Simulation summary

1T-zirconium diselenide [No. 164] by BLYP (remark: it relaxed far from the starting structure) => formation energy per atom -1.43 eV per atom
Zr$_{2}$Ag [No. 139] by r2SCAN0 => formation energy per atom -0.10 eV per atom
PbB4O7 [Pmn21] by PET-MAD (a learned potential that was trained on r2SCAN), at its own relaxed structure and not DFT's => formation energy per atom -2.44 eV per atom [experiment: formation enthalpy = -2858 kJ/mol (298 K)]
ThCr2Si2-type BaPd$_{2}$As$_{2}$ [No. 139] by r2SCAN+D4 => formation energy per atom -0.83 eV per atom
Ag3PO4 [P-43n] by PBE+D3 => formation energy per atom -1.04 eV per atom [experiment: formation enthalpy = -1005 kJ/mol (298 K)]
TlSe-type thallium indium ditelluride by DFT-r2SCAN => formation energy per atom -0.49 eV per atom
γ′-Ni3Al [Pm-3m] by HSE06+D3 => formation energy per atom -0.51 eV per atom [experiment: formation enthalpy = -153.1 kJ/mol]
scheelite zirconium germanate by DFT (LDA) => formation energy per atom -2.94 eV per atom
Zr2Ga [I4/mcm] by vdW-DF3-opt2 => formation energy per atom -0.48 eV per atom [experiment: formation enthalpy = -160 kJ/mol (give or take 0.022, by direct synthesis calorimetry)]
aluminum trichloride [C2/m, monoclinic] by BEEF-vdW => formation energy per atom -1.64 eV per atom [experiment: formation enthalpy = -704.2 kJ/mol (298.15 K)]
PdH (palladium hydride) [No. 225] by rev-vdW-DF2 => formation energy per atom -0.05 eV per atom
L12 LaPd$_{3}$ by r2SCAN+D3 => formation energy per atom -0.82 eV per atom